First-principles data

Within MACE-MPA-0+D3(BJ) (machine-learned potential), ordered In0.2Al0.2Ga0.6N in P2/m, no. 10 is found to have a volume of 10 Å³ per atom. Within bond-order (force field), Cd2ZnTe3 in Cmc2_1, no. 36 (remark: without LO-TO splitting) is found to have a highest zone-center phonon of 232 cm⁻¹. Within rev-vdW-DF2, a sheet of SnPtSe4 in P2/m (1 layer) is found to have a formation energy of -0.3 eV per atom. Within DFT-PBEsol, a (10-10)-oriented α-gallium fluoride surface (5.7 Å slab) is found to have an ionization energy of 9.7 eV. A neutral Cu vacancy (VCu) in Pd3Cu in I4/mmm, no. 139 (copper-rich, 32 atoms/cell) was studied in PET-OMAD-S (machine-learned potential), where its formation energy equals 1.6 eV. A Cd dopant on an Al site (CdAl) (6-fold site) in ordered In0.25Ga0.25Al0.5Sb in P222, no. 16 (1 in every 8 substituted) was studied in DFT-PBE (remark: doubtful: it includes the strain energy of another functional's geometry), where its substitution energy equals -0.1 eV. A Co dopant on a Cu site (CoCu) in CuAl2O4 (copper aluminate) in I4_1/amd, no. 141 (1 in every 4 substituted) was studied in DFT-PBE, where its density of states within about 0.4 eV of the Fermi level equals 0.406 states/eV per atom, its spin polarisation near the Fermi level equals -81.56 %, its net spin moment of the cell equals 5.97 μB and its largest spin moment on one atom equals 2.795 μB. Al2NAs in P3m1, no. 156 was studied in DFT-PBE, where its volume equals 16 Å³ per atom. Within DFT-PBE, the (100) surface of CoPdSi2 in P21 (9.3 Å film) is found to have a mean distance to the nearest neighbour of 2.376 Å, a distance between the film's outermost nuclei of 7.719 Å and a shortest distance between two atoms of 2.303 Å. The (110) surface of HfTiC2 in P4/mmm (4.5 Å film) was studied in DFT-r2SCAN (remark: doubtful), where its work function equals 3.4 eV. In the lab, InSb (F-43m) shows a formation enthalpy of -30.5 kJ/mol, or -0.158 eV/atom. wurtzite InSb in P63mc was studied in DFT-PBEsol, where its formation energy equals -0.1 eV per atom. Within DFT-r2SCAN, a (010)-oriented TaVO5 surface in P2_1/m, no. 11 (5.6 Å slab) is found to have a surface energy of 0.6 J/m². Within DFT-r2SCAN, a sheet of PbBr2 is found to have an electron affinity of 4.2 eV. An atomically thin sheet of CrSBr (chromium sulfide bromide) was studied in HSE03, where its magnetic moment equals 1.0 μB per atom. Within DFT-PBEsol, a neutral Mg vacancy (site 2 of 3) in MgZnO2 in P3m1 (36-atom cell) (remark: doubtful: the moment doesn't fit the electron count, so bands are partly filled on this k-mesh) is found to have a net spin moment of the cell of 1.742 μB and a largest spin moment on one atom of 0.353 μB. Within DFT-PBEsol, a neutral Te antisite on the Pt site (TePt) in PdPtTe2 in P-3m1, no. 164 (vs. pure elements, 36 atoms/cell) is found to have a formation energy of 1.9 eV. ZrMoN2 in P-6m2, no. 187 was studied in DFT (LDA), where its density of states within about 0.2 eV of the Fermi level equals 0.538 states/eV per atom and its mean Fermi velocity equals 2.582 10⁵ m/s. C substituting for N in Ga2NP in P3m1 (1 in 9) was studied in DFT-PBE, where its density of states within about 0.4 eV of the Fermi level equals 0.102 states/eV per atom. A neutral Zn antisite on the Pd site (ZnPd) (next to 3 La, 3 Pd and 6 Zn) in LaYPd5Zn5 in P3m1, no. 156 (vs. pure elements, 36 atoms/cell) was studied in DFT-PBEsol, where its formation energy equals 0.8 eV. MgZnSiO4 in C2/m, no. 12 was studied in rigid-ion Morse (force field), where its volume equals 11 Å³ per atom. Within DFT-PBEsol, the (11-20) surface of TiHfCN in R3m (4.7 Å film) is found to have a density of states within about 0.2 eV of the Fermi level of 0.366 states/eV per atom. Within PET-MAD-S 1.6+D3(BJ) (machine-learned potential), a (100)-oriented Zn3S2Se surface in Imm2, no. 44 (9.6 Å slab) is found to have a surface energy of 0.7 J/m². The (11-20) surface of In2Bi in P-6m2 (8.1 Å film) was studied in DFT-PBE, where its work function equals 3.5 eV. A sheet of YCl in R-3m (2 layers) was studied in rev-vdW-DF2, where its cleavage energy equals 0.2 J/m².